Computed values

Compound, Space group, Theory, Remark, Volume [Å^3/atom], measured
Ta₄VMo, "I4/mmm, tetragonal", HISS, -, 16.8, -
La₆PdIn₂, "P6̄2m, hexagonal", r2SCAN, -, 31.9, -
Cd5BeS3Te3, Cm, PET-OMat-S+D3(BJ) (machine-learned potential), -, 27.2, -
SrSn₂Te₃, "Immm, orthorhombic", r2SCAN, -, 34.4, -
O1-nickel(IV) oxide, "P3̄m1, trigonal", BEEF-vdW, -, 10.9, -
Sc₂Te₃ (scandium sesquitelluride), "Fddd, orthorhombic", r2SCAN, -, 30.4, "volume 29.41 Å³/atom (298 K, diffraction)"
Pd₅Au, "Cmmm, orthorhombic", PET-OMat-S (machine-learned potential), -, 15.7, -
BaSbAs2, C2/m, vdW-DF3-opt2, -, 29.6, -
ScNi₂Pt₂Au, "Imm2, orthorhombic", PBEsol, -, 14.7, -
TaMo3, C2/m, PET-MAD-S 1.6 (machine-learned potential), -, 16.2, -
MoMn₂Ga, "P4/mmm, tetragonal", r2SCAN, doubtful, 14.6, -
Ti₂NbVO₈, "Imm2, orthorhombic", r2SCAN, -, 10.7, -
Nb₃Se₂, "I4/mmm, tetragonal", LDA, -, 18.5, -
Hf₃ZrSe₁₂, "Cm, monoclinic", rVV10, -, 24.5, -
Ca2MgAsSb, Cmc21, PET-OMat-S (machine-learned potential), -, 28.3, -
In₅AlAsP₃Sb₂, "Pm, monoclinic", PBEsol, -, 27.9, -
IrPdSi₂, "Pmc2₁, orthorhombic", PBEsol, -, 14.3, -
MnB₄ (manganese tetraboride), "Pnnm, orthorhombic", SevenNet-0 (machine-learned potential), -, 7.2, MnB4 (C2/m): volume 7.33 Å³/atom (diffraction)
Hf4ZrSTe9, Cm, rVV10, -, 30.7, -
Mg₂Pd₆B, "Fm3̄m, cubic", PET-OMat-S (machine-learned potential), -, 14.9, -
TaAg₆Pt₂, "Immm, orthorhombic", PBEsol, -, 16.4, -
Fe₃Co₃Ni, "I4mm, tetragonal", PBEsol, -, 10.7, -
Nb₂FePtSn₂, "I4̄2d, tetragonal", HSE06, -, 18.6, -
SrRhGa, "P4/nmm, tetragonal", PET-OMAD-S (machine-learned potential), -, 23.0, -
BaAg2InSe4, I-42m, r2SCAN, -, 27.4, -
Nb₃Rh, "Pm3̄n, cubic", r2SCAN, -, 17.0, volume 16.73 Å³/atom (diffraction)
Lu3Te2SeH3, R32, vdW-DF-cx, -, 17.2, -
W₅Ta₄, "I4/mmm, tetragonal", PBEsol, -, 16.4, -
Cd₂BiSbO₆, "R3, rhombohedral", SevenNet-l3i5 (machine-learned potential), -, 14.3, -
Cr₂CoB₂, "P4/mbm, tetragonal", r2SCAN, -, 8.9, -
Ge2SSe, P21/c, LDA, -, 20.9, -
InCuHfS₃, "P2₁/m, monoclinic", PBEsol, -, 20.8, -